{"formula": "Pt2 Te3", "sg": "R-3m", "case": "sulfur dopant on a tellurium site (site 1 of 3), 4.17% S doping", "xc": "r²SCAN", "a-axis lattice constant [Å]": 4.003, "cell length c [Å]": 53.43, "⟨d⟩ from the doped site to its 3 NNs [Å]": 2.509, "relative change in mean atomic volume [%]": -0.852}
{"formula": "TiSi3O8", "sg": "P2/m", "case": "N substituting for O (site 4 of 4), 6.25% N", "xc": "r²SCAN", "a-axis lattice constant [Å]": 4.301, "b lattice parameter [Å]": 2.743, "cell length c [Å]": 8.664, "⟨d⟩ from the doped site to its 3 NNs [Å]": 1.822, "relative change in mean atomic volume [%]": 0.911}
{"formula": "corundum-type In2O3", "sg": "R-3c", "case": "Li substituting for In, 3.57% Li", "xc": "r²SCAN", "a-axis lattice constant [Å]": 5.505, "cell length c [Å]": 14.54, "⟨d⟩ from the doped site to its 6 NNs [Å]": 2.266, "relative change in mean atomic volume [%]": -0.279}
{"formula": "Cu1 Ga1 Zr4", "sg": "I422", "xc": "r²SCAN", "a-axis lattice constant [Å]": 6.893, "cell length c [Å]": 4.955}
{"formula": "Cu2 Mn1 Ni1", "sg": "P4/mmm", "xc": "GGA-PBEsol", "a-axis lattice constant [Å]": 3.565, "cell length c [Å]": 3.645, "mass per unit volume [g/cm^3]": 8.626, "average nearest-neighbor distance [Å]": 2.521, "average distance between Cu and its 12 nearest neighbours [Å]": 2.540}
{"formula": "KTO", "sg": "C2/c", "case": "barium dopant on a potassium site, substitution level 1/8", "xc": "HSE", "a-axis lattice constant [Å]": 11.65, "b lattice parameter [Å]": 10.62, "cell length c [Å]": 5.279, "⟨d⟩ from the doped site to its 5 NNs [Å]": 2.702, "relative change in mean atomic volume [%]": -0.240}
{"formula": "As1 Ba2 Cu4 Sb3", "sg": "C222", "xc": "r²SCAN", "a-axis lattice constant [Å]": 6.544, "b lattice parameter [Å]": 6.547, "cell length c [Å]": 10.62}
{"formula": "C3 Cu2 S3", "sg": "P-1", "case": "ruthenium dopant on a copper site (site 2 of 3), 25% Ru doping", "xc": "r²SCAN", "a-axis lattice constant [Å]": 3.619, "b lattice parameter [Å]": 8.546, "cell length c [Å]": 8.546, "⟨d⟩ from the doped site to its 4 NNs [Å]": 2.286, "relative change in mean atomic volume [%]": -2.207}
{"formula": "Ba2ZrRuO6", "sg": "I4/mmm", "case": "N substituting for O, 1 in 18", "xc": "r²SCAN", "a-axis lattice constant [Å]": 5.807, "cell length c [Å]": 8.196, "⟨d⟩ from the doped site to its 2 NNs [Å]": 2.020, "relative change in mean atomic volume [%]": 0.443}
{"formula": "Ge3 Si4 Sn5", "sg": "P3m1", "case": "oxygen dopant on a germanium site (next to 3 Ge and 1 Sn), substitution level 1/9", "xc": "r²SCAN", "a-axis lattice constant [Å]": 4.215, "cell length c [Å]": 20.73, "⟨d⟩ from the doped site to its 4 NNs [Å]": 2.619, "relative change in mean atomic volume [%]": -0.441}
{"formula": "Mg12RhIn3", "sg": "P4/mmm", "case": "Al substituting for In (site 2 of 2), 8.33% Al", "xc": "r²SCAN", "a-axis lattice constant [Å]": 4.380, "cell length c [Å]": 17.40, "⟨d⟩ from the doped site to its 12 NNs [Å]": 3.100, "relative change in mean atomic volume [%]": -0.402}
{"formula": "zircon (ZrSiO4)", "case": "gold dopant on a zirconium site, substitution level 1/6", "xc": "r²SCAN", "a-axis lattice constant [Å]": 6.645, "cell length c [Å]": 6.018, "⟨d⟩ from the doped site to its 8 NNs [Å]": 2.300, "relative change in mean atomic volume [%]": 1.136}
{"formula": "Co2 Hf1 Si2", "sg": "I4/mmm", "case": "iron dopant on a silicon site, substitution level 1/10", "xc": "r²SCAN", "a-axis lattice constant [Å]": 3.699, "cell length c [Å]": 9.555, "⟨d⟩ from the doped site to its 5 NNs [Å]": 2.257, "relative change in mean atomic volume [%]": 0.032}
{"formula": "CuMn2InSe4", "sg": "I-42m", "xc": "GGA-PBEsol", "a-axis lattice constant [Å]": 5.709, "cell length c [Å]": 11.52, "experiment": "a = 5.811, c = 11.574 Å (powder X-ray diffraction)"}
{"formula": "Mo7 N8 Ta1", "sg": "Cm", "case": "carbon dopant on a nitrogen site (site 5 of 6), substitution level 1/16", "xc": "r²SCAN", "a-axis lattice constant [Å]": 10.05, "b lattice parameter [Å]": 5.748, "cell length c [Å]": 5.637, "⟨d⟩ from the doped site to its 6 NNs [Å]": 2.163, "relative change in mean atomic volume [%]": 0.066}
{"formula": "A15 Mo3Al", "xc": "r²SCAN", "a-axis lattice constant [Å]": 4.945, "experiment": "a = 4.96 Å (cP8)"}